DFT results

According to r2SCAN, V2MoGe2Si4 in C2 (under an applied pressure of 6 GPa) has a mean atomic volume of 13.0 Å³ per atom.

At the HSE06 level, Mg3TeSe2 in Immm (-1% biaxial strain in the (010) plane) shows a mean atomic volume of 21.9 Å³ per atom.

According to LDA, Ag6CdIn in P4/mmm has a mean atomic volume of 16.9 Å³ per atom.

According to SCAN+rVV10, BaLaFeTaO6 in I-4 has a mean atomic volume of 13.0 Å³ per atom.

According to HSE06+D3, HgP2 in P63/mmc (+2% biaxial strain in the (0001) plane) has a mean atomic volume of 23.4 Å³ per atom.

According to PBEsol, Ag2HgSiS2Se2 in C2 has a mean atomic volume of 23.2 Å³ per atom.

According to rev-vdW-DF2, SiH2F2 in C2/c has a mean atomic volume of 12.9 Å³ per atom.

At the PBEsol level, SmTeF in P4/nmm shows a mean atomic volume of 21.3 Å³ per atom.

According to PBEsol+D3, carbon dioxide (CO2) in P4_2/mnm (under an applied pressure of 2 GPa) has a mean atomic volume of 11.8 Å³ per atom. Experiment gives CO2 (Pa-3) at ambient pressure a volume of 14.82 Å³/atom (150 K, diffraction).

According to PBEsol, SnSi8C in R3m (at 6 GPa) has a mean atomic volume of 18.1 Å³ per atom.

At the HSE06+D3(BJ) level, C3H6Cl6Si3 in P-1 (under an applied pressure of 1 GPa) (remark: doubtful: the cell isn't fully relaxed) shows a mean atomic volume of 15.3 Å³ per atom. In experiments on C3H6Cl6Si3 (P-1) at ambient pressure, the volume is 17.37 Å³/atom (293 K, diffraction).

At the PET-OMat-S (machine-learned potential) level, CaV2Se4 in C2/m shows a mean atomic volume of 23.1 Å³ per atom.

At the rigid-ion Morse (force field) level, Sr4TiGeO8 in Cmmm shows a mean atomic volume of 13.5 Å³ per atom.

According to HSE06, Ba3C in Cmme has a mean atomic volume of 44.2 Å³ per atom.

According to LDA+U, RuCu2O2F4 in C2/m has a mean atomic volume of 12.4 Å³ per atom.

At the SevenNet-l3i5 (machine-learned potential) level, ScIn2Se4 in Imma shows a mean atomic volume of 27.9 Å³ per atom.